PBE+D3(BJ) predicts that AgO4I in I-42m (remark: without LO-TO splitting) has a top zone-centre optical mode of 761 cm-1. In the lab, ZnS (P63mc) shows a hole mass of 0.49 m_e (in the basal plane, top). GGA-PBEsol gives wurtzite ZnS in P63mc a directional harmonic mean hole mass ⟨1/mh*⟩⁻¹ of 0.438 mₑ. MACE-MPA-0 (machine-learned potential) gives gamma-SnF2 a ΔE relative to P212121 of 0.00 meV/atom. rev-vdW-DF2 gives Ge2SbGaTe5 in P3m1 (+0.75% biaxial strain in the (0001) plane) a strain along the (0001) plane normal of -0.864 %.